{"compound": "LuCuOS", "space_group": "Cmme", "method": "SevenNet-0 (machine-learned potential)", "volume [Å³/atom]": 15.6}
{"compound": "Pd2Al", "space_group": "No. 36", "system": "on the lattice of Au2Al", "method": "DFT-HSE06", "remark": "doubtful: it relaxed to a cell whose proportions differ from the given one's by over 8%", "lowest optical phonon at the zone centre (negative if imaginary) [cm⁻¹]": 61.31}
{"compound": "CSi9", "space_group": "No. 44", "method": "DFT-PBEsol", "transverse speed of sound in a polycrystal [km/s]": 5.262, "elastic Debye temperature [K]": 665.8}
{"compound": "TaPO5", "space_group": "P4/nmm", "method": "HSE06+BSE", "binding energy of the lowest direct exciton [eV]": 1.280, "energy of the lowest bright exciton [eV]": 5.227, "refractive index at 589 nm with excitons": 2.020}
{"compound": "NbTi3", "space_group": "No. 139", "method": "PET-OMAD-S (machine-learned potential)", "remark": "doubtful: it relaxed to a cell whose proportions differ from the given one's by over 8%; without LO-TO splitting", "top optical phonon [cm-1]": 267}
{"compound": "pyrite-type SnO2", "space_group": "Pa-3", "system": "+0.75% shear strain between [110] and [001]", "method": "DFT (LDA)", "energy relative to the unstrained cell [meV/atom]": 0.235, "shear stress [GPa]": 0.879}
{"compound": "Mg2STe", "space_group": "No. 156", "system": "at 1 GPa", "method": "PBE0", "theoretical band gap [eV]": 3.07}
{"compound": "Ba2TiPdO6", "space_group": "No. 225", "method": "r2SCAN+rVV10", "remark": "doubtful: it includes the strain energy of another functional's geometry", "energy of formation [eV/atom]": -2.61}
{"compound": "MoRh", "space_group": "No. 123", "method": "PET-OMAD-S (machine-learned potential)", "bulk modulus [GPa]": 264}
{"compound": "Zr3MoPt2", "space_group": "No. 123", "method": "DFT-r2SCAN", "energy of formation [eV/atom]": -0.74}
{"compound": "KNaLiVSe4", "space_group": "I-4", "method": "r2SCAN+D3(BJ)", "energy of formation [eV/atom]": -1.12}
{"compound": "SiO2", "space_group": "No. 122", "system": "+2% uniaxial strain along [110]", "method": "PET-MAD-S 1.6+D3(BJ) (machine-learned potential)", "volume [Å³/atom]": 14.8, "measured": "unstrained SiO2 (P3221): volume = 12.54 Å³/atom (diffraction)"}
{"compound": "Si5C", "space_group": "No. 156", "system": "+0.8% biaxial strain in the (0001) plane", "method": "DFT-PBEsol", "volume [Å³/atom]": 16.8}
{"compound": "VTa2Mo", "space_group": "No. 123", "method": "DFT-PBEsol", "density of states within about 0.2 eV of the Fermi level [states/eV per atom]": 1.194, "mean Fermi velocity [10⁵ m/s]": 4.688, "shear modulus (Hill average) [GPa]": 50.18, "Young's modulus (Hill average) [GPa]": 139.9, "elastic constant C11 [GPa]": 331.2, "elastic constant C12 [GPa]": 164.7}
{"compound": "Cd4MgS4Se", "space_group": "No. 160", "method": "DFT-PBEsol", "remark": "without LO-TO splitting", "top optical phonon [cm-1]": 359}
{"compound": "rock-salt ScN", "space_group": "No. 225", "system": "-3% biaxial strain in the (110) plane", "method": "optB88-vdW", "lowest optical phonon at the zone centre (negative if imaginary) [cm⁻¹]": 281.4}
{"compound": "Mo2CSi", "space_group": "No. 25", "method": "LAK", "remark": "doubtful: it includes the strain energy of another functional's geometry", "energy of formation [eV/atom]": 0.07}
{"compound": "CaAg2Se4", "space_group": "No. 88", "method": "BEEF-vdW", "remark": "doubtful: it relaxed to a cell whose proportions differ from the given one's by over 8%", "density of states within about 0.4 eV of the Fermi level [states/eV per atom]": 0.423}
{"compound": "Pb", "space_group": "Im-3m", "method": "WC", "remark": "doubtful: it includes the strain energy of another functional's geometry", "energy relative to the fcc structure [meV/atom]": 34.10}
{"compound": "HfZrS4", "space_group": "No. 12", "system": "-1.5% uniaxial strain along [010]", "method": "PET-MAD-S 1.6+D3(BJ) (machine-learned potential)", "volume [Å³/atom]": 22.8}
{"compound": "NbNi2", "space_group": "Cmcm", "system": "+1.6% biaxial strain in the (001) plane, other dimensions held", "method": "DFT-PBEsol", "theoretical band gap [eV]": 0.00}
{"compound": "AgAlS2", "space_group": "P3m1", "system": "+1% biaxial strain in the (10-10) plane", "method": "DFT (LDA)", "remark": "without LO-TO splitting", "top optical phonon [cm-1]": 448}
{"compound": "InGaSb2", "space_group": "R3m", "method": "HISS", "volume [Å³/atom]": 31.3}
{"compound": "Ti2CoAl2", "space_group": "No. 107", "method": "PBEsol+DMFT", "largest lasting moment of a d shell in the paramagnet [μB]": 0.296, "largest instantaneous moment of a d shell [μB]": 1.664, "mass enhancement of the quasiparticles": 1.345}
{"compound": "TiZn", "space_group": "No. 123", "method": "DFT-PBEsol", "density of states within about 0.2 eV of the Fermi level [states/eV per atom]": 1.066, "mean Fermi velocity [10⁵ m/s]": 3.268, "Drude plasma energy (mean over directions) [eV]": 4.992, "Drude plasma energy (in the basal plane) [eV]": 5.423, "Drude plasma energy (along c) [eV]": 3.993, "resistivity times mean free path, ρλ (mean over directions) [10⁻¹⁶ Ω m²]": 7.812}
{"compound": "Pd2SO", "space_group": "No. 69", "method": "PET-OMAD-S (machine-learned potential)", "transverse speed of sound in a polycrystal [km/s]": 1.734, "elastic Debye temperature [K]": 237.2}
{"compound": "Na2B2ZrO6", "space_group": "No. 166", "method": "DFT-PBEsol", "energy of formation [eV/atom]": -2.64}
{"compound": "rhombohedral LaAlO3", "system": "-1.5% biaxial strain in the (0001) plane", "method": "DFT-r2SCAN", "energy relative to the unstrained cell [meV/atom]": 7.235, "mean in-plane stress, positive in tension [GPa]": -7.247}
{"compound": "Al4PAsSb2", "space_group": "R3m", "system": "+2.4% shear strain between [1-100] and [11-20]", "method": "CAM-B3LYP+SOC", "theoretical smallest direct gap [eV]": 3.581, "energy relative to the unstrained cell [meV/atom]": 2.152, "shear stress [GPa]": 1.131}
{"compound": "Mg2CaBN3", "space_group": "No. 194", "method": "rSCAN", "volume [Å³/atom]": 14.3}
{"compound": "La2GaTe", "space_group": "No. 166", "method": "DFT-r2SCAN", "energy of formation [eV/atom]": -1.19}
{"compound": "rock-salt BaO", "system": "+0.8% uniaxial strain along [001]", "method": "rev-vdW-DF2", "energy relative to the unstrained cell [meV/atom]": 0.506, "uniaxial stress, positive in tension [GPa]": 0.907}